α-quartz SiO2 by PBE+D4 -> volume 12.3 Å^3/atom [experimental value: volume = 12.55 Å³/atom (diffraction)]
trigonal BeZnSe2 (No. 156), strained +3% in shear between [1-100] and [0001] by PET-OMat-S (machine-learned potential) -> lowest zone-centre optic mode frequency (negative when imaginary) 72.98 cm^-1
tetragonal CaPd2As2 (No. 139), -3% biaxial strain parallel to (001) by r2SCAN -> ε⊥ (normal to the (001) plane) 3.439 %
moncheite (PtTe2), +2% biaxial strain parallel to (10-10) by r²SCAN+rVV10 (remark: doubtful) -> average Fermi velocity 5.359 10⁵ m/s